r2SCAN predicts that Ti5Be2B4 (Immm) has an E_f of -0.69 eV/atom. r2SCAN predicts that trigonal LuCuSe₂ (P3m1) has a calculated E_g of 1.43 eV. HSE06 predicts that rhombohedral ordered InSe₀.₅S₀.₅ (R3m) has a mean atomic volume of 30.6 Å³ per atom. r²SCAN+rVV10 gives tetragonal NaPbIO₆ (P4₂nm) a mean atomic volume of 12.6 Å³ per atom. r²SCAN+rVV10 predicts that Cs2GeN2 (C2/m) (no spin) has a density ρ of 5.20 g/cm3 and a cohesive energy (E_coh) of 3.26 eV/atom. r²SCAN+U predicts that orthorhombic Cs₂MnV₂O₆Br₂ (Cmm2) has a largest local moment of 4.07 μ_B, a magnetic polarization J of 0.00 T and an energy by which FM order is favored over the best competing order of -21 meV per magnetic atom. HSE06+D3 predicts that rhombohedral KPt₂Ga₃ (R-3m) has an E_f of -0.42 eV/atom. PBEsol+DMFT at 600 K with a fixed double counting, paramagnetic gives Co2Ni2P (P4/nmm) (double counting: fixed, kelvin: 600) a calculated paramagnetic-phase band gap from dynamical mean-field theory of 0.0 eV, a m*/m_DFT from DMFT of 1.8, a Sommerfeld coefficient γ per formula unit from DMFT of 44.9 mJ/(mol K²), a maximum persistent local magnetic moment along one axis in the paramagnetic state (DMFT) of 0.5 μ_B and a maximum DMFT instantaneous local moment √⟨m_z²⟩ of 1.50 μ_B. r²SCAN fit to orders, mean field predicts that tetragonal CoGeS₃ (P4₂/mcm) (transition: Néel) has a molecular-field Néel point (fit to ordered spin states) of 498 K. Measurements on KCuSe (P63/mmc) find a volume of 24.06 Å³/atom (diffraction). r²SCAN+rVV10 predicts that hexagonal KCuSe (P-6m2) has a mean atomic volume of 23.6 Å³ per atom. r2SCAN predicts that hexagonal YPt₅ (P6/mmm) has an E_f of -0.74 eV/atom. PBE predicts that CsI3 (Cmcm) has a net magnetization of 0.00 μB/atom. r2SCAN gives cubic GdAgTl₆ (Fm-3m) an E_f of -0.06 eV/atom. r²SCAN+U predicts that monoclinic AgVF₇ (P2₁) has a largest local moment of 0.38 μ_B, a magnetic polarization J of 0.02 T, an abs((N_↑ − N_↓)/(N_↑ + N_↓)) at E_F of 9 % and an energy by which FM order is favored over the best competing order of -40 meV per magnetic atom. r²SCAN+U gives triclinic RbFe₂OCl₅ (P-1) a net magnetization of 0.00 μB/atom. r²SCAN+rVV10 predicts that TlInSi2Se6 (P1) has an E_f of -0.58 eV/atom. PBE predicts that Gd2FeC2Br (Amm2) has a mean atomic volume of 18.4 Å³ per atom. PBE predicts that hexagonal CaCdGe (P6₃mc) has a density ρ of 5.22 g/cm3, an energy relative to the most stable decomposition products of 21 meV atom⁻¹, a cohesive energy (E_coh) of 2.61 eV/atom and an electronic density of states at the Fermi level N(E_F) of 0.06 per eV per atom. r²SCAN+rVV10 gives orthorhombic Ca₂AuBi (Amm2) an E_f of -0.86 eV/atom. r2SCAN gives Na2ZnH4 (I-4) a mean atomic volume of 15.5 Å³ per atom. r2SCAN gives rhombohedral TlSrFe₄O₇ (R3m) a net magnetization of 0.00 μB/atom. r²SCANh predicts that AgCuSiS3 (P21) has a mean atomic volume of 19.3 Å³ per atom. r²SCAN+rVV10 gives rhombohedral HgHfS₂ (R-3m) a density ρ of 7.54 g/cm3, an energy relative to the most stable decomposition products of 41 meV atom⁻¹ and a cohesive energy (E_coh) of 4.71 eV/atom. Experiment gives Cu2(OH)3Cl (P21/m) a volume of 10.92 Å³/atom (diffraction). r²SCAN+rVV10 predicts that monoclinic Cu₂(OH)₃Cl (copper oxychloride) (P2₁/m) has a mean atomic volume of 10.7 Å³ per atom.